1. LuTaO4 (I41/amd): r2SCAN volume 14.1 Å³/atom; vs measured: LuTaO4 (P2/c): volume 11.92 Å³/atom (diffraction)